- Br<sub>4</sub>I<sub>2</sub>K<sub>2</sub>Te in C2/m, -2% equibiaxial strain in (010): DFT (PBEsol) (remark: doubtful) effective mass of electrons 0.46 m0
- CMn2 in C2/m, spins up-down-up-down: MGGAC net magnetization 0.00 μ_B/atom
- PbTaNO2 in P4mm: WC calculated minimum direct energy gap 1.510 eV
- GeMg<sub>2</sub>O<sub>6</sub>Zr in R3: rigid-ion Morse (force field) lowest optical phonon frequency at Γ (imaginary shown as negative) 200.2 1/cm
- PrSCl in P4/nmm: DFT (r2SCAN) volume per atom 22.8 Å^3/atom
- HLa<sub>2</sub>LiO<sub>3</sub> in Immm: SevenNet-l3i5 (machine-learned potential) ΔE<sub>f</sub> -2.56 eV per atom
- C<sub>26</sub>H<sub>10</sub>F<sub>4</sub>S<sub>4</sub> in P2<sub>1</sub>/c, pressurized to 1.5 GPa: r2SCAN+D3(BJ) effective mass of electrons 8.98 m0
- Bi2SbGaSe6 in R3m: PBEsol+D3(BJ) calculated minimum direct energy gap 0.353 eV
- C<sub>2</sub>LiN<sub>3</sub> in Cmcm: PET-MAD-S 1.6+D3(BJ) (machine-learned potential) compression modulus 34 GPa
- CrGa2 in P6/mmm: DFT (PBEsol) (remark: without LO-TO splitting) highest optical phonon frequency at Γ 250 1/cm
- Ir<sub>5</sub>Mn<sub>2</sub>Rh<sub>5</sub> in Pmmm: DFT-LDA near-Fermi-level density of states (DOS, window half-width ≈ 0.4 eV) 1.074 states/eV per atom, spin polarization near E<sub>F</sub> 18.66 %, largest single-site spin moment (m<sub>max</sub>) 2.281 Bohr magnetons
- α-carbon monoxide, -3.6% strain applied along the [001] axis: rev-vdW-DF2 strong optical absorption onset E<sub>onset</sub> at 10 μm⁻¹ 5.785 eV, 589 nm reflectivity 3.375 %, real refractive index (589 nm) 1.450, imaginary part of the refractive index at 589 nm 0.000, real refractive index (193 nm) 1.610, imaginary part of the refractive index at 193 nm 0.335; vs observed: CO (P213): refractive index 1.3 (film, at 632.8 nm, 20 K, laser interferometry)
- CdZn2HgTe4 in I-4: hybrid DFT (HSE06) theoretical density 6.196 g/cm³, avg. NN distance r<sub>NN</sub> 2.709 Å, a 6.362 Å, c lattice constant 12.64 Å, mean bond length between the Te site and its 4 nearest neighbours 2.751 Å
- Nb4WMo3 in I4/mmm, I4/mmm order with 42% unlike pairs: DFT (r2SCAN) volume per atom 16.7 Å^3/atom
- Mo2VSe2Te4 in P3m1: vdW-DF2 net magnetization 0.12 μ_B/atom
- HgSeTe<sub>4</sub>Zn<sub>4</sub> in I4mm: hybrid DFT (HSE06) near-Fermi-level density of states (DOS, window half-width ≈ 0.2 eV) 0.190 states/eV per atom
- Ag<sub>3</sub>Mn<sub>3</sub>Se<sub>8</sub>V in R-3m: DFT (PBEsol) ΔE<sub>f</sub> -0.31 eV per atom
- CuLiP<sub>2</sub>Sr<sub>2</sub> in Pmm2: DFT (PBEsol) ΔE<sub>f</sub> -0.87 eV per atom
- HfNi<sub>2</sub>Zn in P4/mmm: PET-OMat-S (machine-learned potential) second-order elastic constant C<sub>44</sub> 57.71 GPa, Voigt-Reuss-Hill Poisson ratio ν<sub>VRH</sub> 0.351, speed of sound (longitudinal, polycrystalline) 4.335 km/s, polycrystalline transverse sound velocity 2.079 km/s, θ<sub>D</sub> from elastic constants 288.0 K
- fcc zirconium: rev-vdW-DF2 near-Fermi-level density of states (DOS, window half-width ≈ 0.2 eV) 1.442 states/eV per atom, average Fermi velocity 5.129 10⁵ m/s, G<sub>Hill</sub> 29.31 GPa, VRH-averaged elastic modulus E 79.54 GPa, Voigt-Reuss-Hill Poisson ratio ν<sub>VRH</sub> 0.357, speed of sound (longitudinal, polycrystalline) 4.463 km/s; vs observed: Zr (P63/mmc): Young's modulus 96.5 GPa (298 K), longitudinal speed of sound 4.65 km/s (polycrystal, 293 K); Zr (hcp, P63/mmc): Poisson's ratio 0.33 (polycrystal, 97.6% purity, textured); Zr (hexagonal, P63/mmc): shear modulus 33 GPa
- MgPb<sub>2</sub>SnTe<sub>4</sub> in C2/m: DFT (r2SCAN) (remark: doubtful: it includes the strain energy of another functional's geometry) ΔE<sub>f</sub> -0.55 eV per atom
- VSTe in R-3m: rev-vdW-DF2 near-Fermi-level density of states (DOS, window half-width ≈ 0.2 eV) 0.602 states/eV per atom, spin polarization near E<sub>F</sub> 0.92 %, largest single-site spin moment (m<sub>max</sub>) 0.879 Bohr magnetons
- C<sub>12</sub>H<sub>24</sub>N<sub>2</sub>S<sub>2</sub> in P-1, pressurized to 1.5 GPa: r2SCAN+D3(BJ) effective mass of electrons 3.13 m0
- I<sub>2</sub>Sr<sub>2</sub>Te in R-3m: AFQMC atomization energy per atom 3.694 eV per atom